| Compound | Symmetry | System | Functional | Remark | Result | measured |
|---|---|---|---|---|---|---|
| low-pressure Mg3BN3 | - | +1.5% biaxial strain in the (0001) plane, other dimensions held | PET-MAD-S 1.6 (machine-learned potential) | - | lowest optical phonon at the zone centre (negative if imaginary) 58.69 cm⁻¹ | - |
| Cs2TiSe3 | Cmcm | - | PET-MAD-S 1.6 (machine-learned potential) | - | lowest optical phonon at the zone centre (negative if imaginary) 27.55 cm⁻¹ | - |
| ScCu2Ga4 | R-3m | - | LDA | - | density of states within about 0.2 eV of the Fermi level 0.289 states/eV per atom | - |
| Cu2AlBS4 | I-4 | -0.8% biaxial strain in the (001) plane | SevenNet-0 (machine-learned potential) | - | volume 16.3 Å³/atom | - |
| Na4RaP2 | R-3m | - | PBEsol | without LO-TO splitting | highest zone-center phonon 238 cm-1 | - |
| Cs2Na2HgAs2 | R-3m | - | PET-OMat-S+D3(BJ) (machine-learned potential) | - | formation energy -0.33 eV/atom | - |
| AgCuHgGeS4 | I-4 | - | rSCAN | - | formation energy -0.36 eV/atom | - |
| AgAuS2 | C2/m | - | LDA (VWN) | - | density of states within about 0.2 eV of the Fermi level 0.130 states/eV per atom | - |
| TaSi2C3 | P63mc | - | HSE06 | - | density of states within about 0.4 eV of the Fermi level 0.223 states/eV per atom; shear modulus (Hill average) 118.7 GPa; Young's modulus (Hill average) 302.2 GPa; elastic constant C11 443.1 GPa; elastic constant C12 119.4 GPa; elastic constant C13 96.50 GPa | - |
| Mg3Al2Se6 | R3 | - | r2SCAN | - | hole mass (harmonic mean over directions) 1.570 m_e | - |
| Ta3Ru4Cu | Pmmm | +4.5% uniaxial strain along [001] | HISS+SOC | - | computed band gap 0.00 eV | - |
| Ga2Al4P3As3 | P3m1 | - | r2SCAN | - | volume 21.6 Å³/atom | - |
| ZrRhP | F-43m | - | r2SCAN | - | electron effective mass 0.47 m_e | - |
| CsLi2Cl3 | Immm | - | r2SCAN | - | highest zone-centre vibration of the computed cell 357.9 cm⁻¹ | - |
| Y3Co2Ga | P4/mmm | - | r2SCAN+rVV10 | doubtful | magnetic moment 0.24 μB/atom | - |
| Ni3InC | Pm-3m | - | SevenNet-l3i5 (machine-learned potential) | - | formation energy -0.08 eV/atom | - |
| Mg2CdO3 | P-3m1 | -1.6% biaxial strain in the (10-10) plane | r2SCAN | - | energy relative to the unstrained cell 6.083 meV/atom; mean in-plane stress, positive in tension -5.647 GPa | - |
| Fe9Ge | C2/m | - | LDA | - | magnetic moment 2.04 μB/atom | - |
| TaNb3Pt | Cmmm | - | LDA | doubtful: it includes the strain energy of another functional's geometry | energy of mixing from Ta4Pt and Nb4Pt in the Fmmm structure 1.036 meV/atom | - |
| InGaB3Sb5 | Cm | - | r2SCAN | - | density 5.980 g/cm³; mean distance to the nearest neighbour 2.388 Å; lattice constant a 20.80 Å; lattice constant b 3.964 Å; lattice constant c 5.790 Å; β of the conventional cell 106.2 ° | - |
| B2NAs | Pmn21 | on the lattice of B2NP | WC | - | density of states within about 0.2 eV of the Fermi level 0.052 states/eV per atom | - |
| CaBaTi2O6 | Amm2 | - | LDA | - | lowest optical phonon at the zone centre (negative if imaginary) 110.8 cm⁻¹ | - |
| Ag3SiF7 | Cm | +4.5% biaxial strain in the (100) plane, other dimensions held | WC | - | computed smallest direct gap 1.545 eV | - |
| V2CrS6 | P-31m | - | rVV10 | - | formation energy -0.89 eV/atom | - |
| AuGaS2 | I-42d | - | r2SCAN | - | volume 21.1 Å³/atom | - |
| Mg2ZnCdHf2O8 | Imm2 | on the lattice of Mg2ZnCdPt2O8 | HSE06 | without LO-TO splitting | highest zone-center phonon 749 cm-1 | - |
| ScGe2NbO8 | I-4m2 | - | v2-sregTM | - | electron effective mass 1.74 m_e | - |
| CsCdTlF4 | I4mm | on the lattice of CsMgTlF4 | HSE06 | - | computed band gap 4.83 eV | - |
| cubic KTaO3 | - | - | PBEsol0 | - | computed smallest direct gap 4.869 eV | smallest direct gap 4.15 eV (295 K, spectroscopic ellipsometry) |
| rhombohedral LaGaO3 | - | -3% uniaxial strain along [0001] | r2SCAN | - | lattice constant a 5.580 Å; lattice constant c 12.96 Å; density 7.319 g/cm³; mean distance to the nearest neighbour 2.064 Å; shortest distance from Ga to its first shell of neighbours 1.973 Å; longest distance from Ga to its first shell of neighbours 1.973 Å | unstrained LaGaO3 (high-temperature, LaAlO3 type, R-3c): a = 5.579, c = 13.54 Å (high-temperature phase, hexagonal axes); unstrained LaGaO3 (perovskite, Pnma): density 7.208 g/cm³ (from unit-cell volume) |
| In4N2PAs | R3m | - | MACE-MPA-0 (machine-learned potential) | without LO-TO splitting | highest zone-center phonon 496 cm-1 | - |
| LiAcPH | P4/nmm | - | HSE06 | - | computed smallest direct gap 1.265 eV | - |